Simulation summary

Crystal & Symmetry & Method & Shear modulus μ [GPa] & Elastic modulus (E) [GPa] & expt. \\
\hline
Hf$_{3}$NbN$_{4}$ & Pm$\bar{3}$m & r2SCAN & 160 & 405 & - \\
neodymium oxytungstate & P2/c & r2SCAN+U & 69 & 179 & - \\
rock-salt HgTe & Fm-3m & r2SCAN+rVV10 & 19 & 52 & HgTe (F-43m): shear modulus = 14.7 GPa, Young's modulus = 39.4 GPa (290 K, Hill average from single-crystal stiffnesses) \\
Cu$_{2}$CdTiS$_{4}$ & Pc & r2SCAN & 21 & 57 & - \\
ordered Cs$_{0.5}$Na$_{0.5}$GaSb$_{4}$ & Pmn2$_{1}$ & r2SCAN+rVV10 & 16 & 40 & - \\
TiTa$_{3}$ & R3m & r2SCAN & 51 & 140 & - \\
Sc$_{3}$Pd$_{7}$Au$_{2}$ & P4/mmm & r2SCAN+rVV10 & 79 & 205 & - \\
trititanium pentaoxide & Cc & r2SCAN+U & 76 & 202 & - \\
K3Na2AlGe2S8 & P1 & r2SCAN & 6 & 16 & - \\
HfSnO$_{3}$ & R3m & r2SCAN & 56 & 147 & - \\
KCr$_{3}$S$_{3}$ & P6$_{3}$/m & r2SCAN & 15 & 37 & - \\
Cu$_{9}$Sc$_{5}$Se$_{12}$ & Pm & r2SCAN+rVV10 & 34 & 88 & - \\
C$_{2}$ON$_{2}$ & Pbcn & r2SCAN & 261 & 582 & - \\
MgCoGe & P4/nmm & r2SCAN & 57 & 142 & - \\
Ba$_{2}$Ir$_{3}$O$_{9}$ & I23 & r2SCAN & 46 & 118 & - \\
Cs4Sn2Br3Cl9 & P4mm & r2SCAN & 6 & 16 & - \\
CdZnMo$_{3}$O$_{8}$ & P6$_{3}$mc & r2SCAN+U & 67 & 178 & - \\
Re$_{5}$Os$_{8}$Cu & P$\bar{6}$m2 & r2SCAN & 210 & 531 & - \\
titanium(IV) oxide & C2/m & r2SCAN & 41 & 109 & TiO2 (phase not stated): shear modulus = 113.54 GPa (single crystal, 298 K); TiO2 (tetragonal): Young's modulus = 283 GPa \\
CuAgP$_{4}$ & P2$_{1}$ & r2SCAN & 41 & 106 & - \\
ordered W$_{0.5}$Mo$_{1.5}$O$_{3}$ & R3 & r2SCAN+U & 52 & 143 & - \\
ordered ScGe$_{0.5}$Si$_{0.5}$O & P$\bar{4}$m2 & r2SCAN & 56 & 143 & - \\
baria & F$\bar{4}$3m & r2SCAN & 8.9 & 25.3 & BaO (Fm-3m): shear modulus = 35.4 GPa \\
Bi3Sb & Im-3m & r2SCAN+rVV10 & 23 & 60 & - \\